Calculated properties

Formula & Space group & Functional & Cell volume per atom [A^3/atom] & expt. \\
\hline
TiFe6Al6 & Immm & r2SCAN meta-GGA & 13.4 & - \\
Ba₃AlS₄Cl & Pnma & r2SCAN meta-GGA & 27.9 & volume 27.31 Å³/atom (296 K, diffraction) \\